First-principles data

Crystal & Symmetry & System & Method & Calculated minimum direct energy gap [eV] & measured \\
\hline
HgCl₂ & - & 2D sheet & HSE06@PBE & 3.818 & - \\
NaCuO & I4/mmm & - & HSE06+D3(BJ) & 2.840 & - \\
TiGe & F-43m & - & WC & 0.212 & - \\
K₂TaNbO₆ & Pm & - & PBE0@PBE & 4.727 & - \\
MgY₂Te₄ & P-6m2 & +2% (0001) biaxial strain & r²SCAN & 1.432 & - \\
BAlAsSb & P3m1 & - & HSE06 & 1.542 & - \\
WS₂ & P6₃/mmc & [1-100] axis strained by +1.5%, remaining dimensions unchanged & GLLB-SC & 2.074 & unstrained WS2 (P63/mmc): smallest direct gap = 2.0 eV (300 K, A exciton transition energy, exciton binding not added) \\
Sc₂Se₂Te & - & 2D sheet, +1.5% equibiaxial in-plane strain & HSE03 & 1.851 & - \\
K2PtCl6-type Rb₂TiCl₆ & - & - & GGA-PBEsol & 2.130 & - \\
HfZr₂O₆ & Immm & at p = 3 GPa & GGA-PBE & 3.650 & - \\
GeSi₂N₄ & Cc & -1% (001) biaxial strain & GFN1-xTB (tight binding) & 3.828 & - \\
InAlPSb & Pmm2 & +2.4% uniaxial strain along [001] & HSE06@PBE & 0.773 & - \\
PbFBr & P4/nmm & using the PbFCl cell parameters & HSE06@PBE & 3.396 & - \\
ordered WS₀.₂₅Se₁.₇₅ & P3m1 & +2.4% (0001) biaxial strain & GFN1-xTB (tight binding) & 1.065 & - \\
SF₄ & P2₁2₁2₁ & - & r²SCAN & 5.079 & - \\
Cd₅ZnTe₆ & P3m1 & +1.5% (11-20) biaxial strain & GGA-PBEsol & 0.544 & - \\
ReO3-type WO₃ & - & - & GW (G0W0 from PBE) & 2.001 & WO3 (P21/c): smallest direct gap = 3.5 eV (direct optical gap, photoelectrochemical) \\
cassiterite (SnO₂) & - & -0.8% (001) biaxial strain & GLLB-SC & 3.118 & unstrained SnO2 (tetragonal, P42/mnm): band gap = 3.6 eV \\
gamma-Si3N4 & Fd-3m & +0.8% biaxial strain in the (110) plane & HSE06@PBE & 4.603 & unstrained Si3N4 (cubic spinel, Fd-3m): band gap = 4.8 eV (powder, soft X-ray absorption and emission spectroscopy) \\
SnGeSi₂O₈ & P1 & - & GGA-PBE & 3.090 & - \\
Rb3Ca2Cl7 & I4/mmm & - & r²SCAN+rVV10 & 5.784 & - \\
LiBiZr₂Se₆ & Pmm2 & at p = 2 GPa & PBE0 & 2.329 & - \\
GaSe & - & sheet & HSE06 & 3.000 & - \\
SrPbSiGeO₆ & Pmmm & ε_biax = +3% in the (001) plane, all other strains zero & LAK & 1.205 & - \\